Computed values

At the r²SCAN+U level, KNa2PuBr6 in R3 shows a m(Pu) of 4.82 μB.
According to r²SCAN+U, PuCl3 (plutonium(III) chloride) in P6_3/m has a m(Pu) of 4.80 μB.
According to r2SCAN, CrNi14As in P4/mmm has a m(Cr) of -2.74 μB.
At the r2SCAN level, Nb14FeIr in P4/mmm shows a m(Fe) of 2.31 μB and a m(Ir) of -0.04 μB.
According to r2SCAN, LaCoP in I41md has a m(La) of -0.14 μB and a m(Co) of 1.39 μB.
According to r2SCAN, Rb3Li2CuF9 in P-3m1 has a m(Cu) of 0.80 μB.
According to r2SCAN, VFeRu2 in Fm-3m has a m(V) of 0.12 μB, a m(Fe) of 3.37 μB and a m(Ru) of 0.62 μB.
At the r2SCAN level, Ta2Cr3Fe in R-3m shows a m(Ta) of -0.07 μB, a m(Cr) of 0.42 μB and a m(Fe) of 2.40 μB.
At the r²SCAN+U level, Rb2CoPu3O12 in P-1 shows a m(Co) of 2.84 μB.
According to r²SCAN+rVV10, Cs4FeSe4 in P4_2/nmc has a m(Fe) of 3.19 μB and a m(Se) of 0.05 μB.
At the r2SCAN level, Rh4PdPt8 in C2/m shows a m(Pd) of 0.32 μB.
According to r2SCAN, half-Heusler MnPdSb in F-43m has a m(Mn) of 4.18 μB, a m(Pd) of 0.07 μB and a m(Sb) of -0.09 μB. Measurements on MnPdSb (F-43m) find an ordered moment of 3.95 μB (for Mn, XMCD sum rules).